formula & space group & system & theory & remark & result & measured \\
\hline
monoclinic ordered GeTe$_{1.5}$Se$_{0.5}$ & Cm, no. 8 & - & optB88-vdW & doubtful: it includes the strain energy of another functional's geometry & heat of formation 0.00 eV/atom & - \\
hexagonal GaTe & - & ε_[1$\bar{1}$00] = -1.2%, uniaxial & HSE06+D3 & - & cell volume per atom 30.8 Å³ per atom & unstrained GaTe (C2/m): volume 29.94 Å³/atom (diffraction) \\
cubic ordered Hf$_{0.5}$Ti$_{0.5}$Zn & Fm$\bar{3}$m, no. 225 & - & PBEsol & - & lowest optical phonon frequency at Γ (imaginary shown as negative) 171.9 cm⁻¹ & - \\
monoclinic GaSe & C2/m, no. 12 & lattice fixed to that of GaTe & PET-MAD-S 1.6+D3(BJ) (machine-learned potential) & without LO-TO splitting & ω$_{max}$(Γ) 298 cm⁻¹ & unstrained GaSe (ε, P-6m2): highest zone-centre phonon 308 cm⁻¹ (298 K, A1' mode, Raman) \\
tetragonal ordered Cd$_{0.8}$Zn$_{0.2}$O & I4, no. 79 & - & r2SCAN & - & cell volume per atom 12.4 Å³ per atom & - \\
cubic Ni$_{3}$PdGa$_{8}$ & Pm$\bar{3}$m, no. 221 & - & MS-PBEl & doubtful & DOS within ~0.4 eV of E$_{F}$ 0.353 states/eV per atom & - \\
3R-NbSe$_{2}$ & - & biaxial ε$_{∥}$ = +0.5%, (0001) plane & rVV10 & - & DOS within ~0.2 eV of E$_{F}$ 1.012 states/eV per atom; average v$_{F}$ 2.206 10⁵ m/s; strain energy per atom 0.656 meV/atom; average in-plane normal stress (+ tensile, − compressive) 0.843 GPa & - \\
rhombohedral CdAlSbSe & R3m, no. 160 & biaxial ε$_{∥}$ = -1%, (0001) plane & CAM-B3LYP & - & computed VBM–CBM gap 3.67 eV & - \\
stannite-type Cu$_{2}$ZnGeSe$_{4}$ & - & - & BEEF-vdW & - & cell volume per atom 23.2 Å³ per atom & volume 21.73 Å³/atom (diffraction) \\
PtNi2Si4 & R-3m & at 3 GPa & r2SCAN & - & cell parameter a 3.648 angstrom; cell length c 24.32 angstrom; theoretical density 7.552 g cm⁻³; average nearest-neighbour interatomic distance 2.326 angstrom; min. Pt–1NN distance 2.503 angstrom; longest Pt bond length in the first coordination shell 2.541 angstrom & - \\
cubic TiCu$_{2}$Ga & Fm$\bar{3}$m, no. 225 & - & r2SCAN & - & cell volume per atom 13.2 Å³ per atom & - \\
MnCo2Sn & Fm-3m & +3% biaxial strain in the (001) plane & PBEsol+SOC & - & DOS within ~0.2 eV of E$_{F}$ 0.376 states/eV per atom; largest atomic spin magnetic moment 3.209 μ_B; maximum absolute m$_{orb}$ over all atomic sites 0.038 μ_B & unstrained MnCo2Sn (L2_1, Fm-3m): ordered moment 3.6 μB (for Mn) \\
A15 Nb$_{3}$Bi & - & - & LDA & - & DOS within ~0.2 eV of E$_{F}$ 0.459 states/eV per atom & - \\
hexagonal HfZrSnN & P$\bar{6}$m2, no. 187 & - & r2SCAN & - & intrinsic resistivity at 300 K 20.5 μΩ cm & - \\
tetragonal MgCo$_{2}$Al$_{3}$ & P4/mmm, no. 123 & lattice fixed to that of MgRu$_{2}$Al$_{3}$ & r2SCAN & - & net magnetization 0.22 μ_B/atom & - \\
KInP2S6 & Imm2 & - & r2SCAN & - & highest Γ-point phonon frequency of the simulation cell 649.6 cm⁻¹; InPS$_{3}$–KPS$_{3}$ mixing energy (Immm endmembers as reference) -3.276 meV/atom & - \\
monoclinic Ca$_{2}$CoNi$_{2}$ & C2/m, no. 12 & - & PBEsol & not the ground state & heat of formation -0.01 eV/atom & - \\
orthorhombic Pb$_{2}$Ge$_{3}$ & Imma, no. 74 & - & r2SCAN & - & heat of formation 0.21 eV/atom & - \\
double perovskite Ba$_{2}$MgTeO$_{6}$ & - & - & rSCAN & doubtful: it includes the strain energy of another functional's geometry & heat of formation -2.59 eV/atom & - \\
VRh & Cmmm & - & PET-OMAD-S (machine-learned potential) & without LO-TO splitting & ω$_{max}$(Γ) 302 cm⁻¹ & - \\
rhombohedral BiGaF$_{6}$ & R$\bar{3}$, no. 148 & biaxial ε$_{∥}$ = +0.5%, (11$\bar{2}$0) plane & PET-OMAD-S (machine-learned potential) & - & cell volume per atom 15.8 Å³ per atom & - \\
tetragonal Mo$_{6}$IrPt & P4/mmm, no. 123 & - & LDA & - & cell volume per atom 14.8 Å³ per atom & - \\
orthorhombic MnPt & Pmma, no. 51 & - & LDA (VWN) & - & DOS within ~0.4 eV of E$_{F}$ 0.630 states/eV per atom; largest atomic spin magnetic moment 3.443 μ_B & MnPt (P4/mmm): ordered moment 4.3 μB (for Mn, atomically ordered) \\
cubic Cs$_{2}$SrMgBr$_{6}$ & Fm$\bar{3}$m, no. 225 & - & HSE06 & - & computed VBM–CBM gap 5.22 eV & - \\
rhombohedral ordered Sc$_{0.5}$In$_{0.25}$Al$_{0.25}$N & R3m, no. 160 & - & PBEsol & - & heat of formation -1.28 eV/atom & - \\
Sr2NiCuSb2 & P-6m2 & +1.2% biaxial strain in the (0001) plane & MACE-MPA-0 (machine-learned potential) & without LO-TO splitting & ω$_{max}$(Γ) 163 cm⁻¹ & - \\
tetragonal Ti$_{3}$In$_{2}$Al & P4/mmm, no. 123 & - & rMS-RPBEl & - & heat of formation -0.30 eV/atom & - \\
InAl3P2Sb2 & P-4m2 & on the lattice of InGa3P2Sb2 & HSE06 & - & computed VBM–CBM gap 1.70 eV & - \\
monoclinic ordered SnCdSe$_{1.5}$Te$_{0.5}$ & Pm, no. 6 & lattice fixed to that of Zn$_{2}$Cd$_{2}$Se$_{3}$Te & MVS & - & DOS within ~0.2 eV of E$_{F}$ 0.036 states/eV per atom & - \\
tetragonal CaPt$_{2}$SiGe & I4mm, no. 107 & - & vdW-DF-cx & - & cell volume per atom 18.1 Å³ per atom & - \\
Kr & Pm-3n & at 6 GPa & r²SCAN+D3(BJ) & - & lowest optical phonon frequency at Γ (imaginary shown as negative) 44.21 cm⁻¹ & - \\
PbZn4Se5 & Imm2 & - & revM06 & - & computed E$_{g}$ (direct) 3.532 eV & - \\